DFT results

Ruddlesden-Popper Sr2TiO4 in I4/mmm | DFT-PBEsol | atomic volume: 13.4 Å³ per atom [lab value: volume = 13.58 Å³/atom (diffraction)]
InAl2PAs2 in I-4m2 | DFT-PBEsol | atomic volume: 23.6 Å³ per atom